At the PBEsol level, ScAlTe3 (R-3) shows a cell volume per atom of 27 Å³ per atom.
At the MACE-MPA-0 (machine-learned potential) level, VCo3 (P6_3/mmc) shows a cell volume per atom of 11 Å³ per atom. When VCo3 (P6/mmm) is measured, the volume is 11.21 Å³/atom (diffraction).
According to GFN1-xTB (tight binding), W3SeS4Te (Cm) (remark: doubtful: it relaxed to a cell whose proportions differ from the given one's by over 8%) has a cell volume per atom of 18 Å³ per atom.
At the HSE06 level, AcZnAsO (P4/nmm) shows a cell volume per atom of 20 Å³ per atom.
According to HISS, TaTi5In2 (I4/mmm) has a cell volume per atom of 18 Å³ per atom.
At the SevenNet-l3i5 (machine-learned potential) level, BaAg2VSe3S (P1) (remark: doubtful: it relaxed to a cell whose proportions differ from the given one's by over 8%) shows a cell volume per atom of 27 Å³ per atom.
At the PBEsol level, iron distannide (I4/mcm) (remark: not the ground state) shows a cell volume per atom of 18 Å³ per atom. In experiments on it, the volume is 18.97 Å³/atom (diffraction).
At the r2SCAN level, Ta2Sn (I4/mmm) shows a cell volume per atom of 19 Å³ per atom.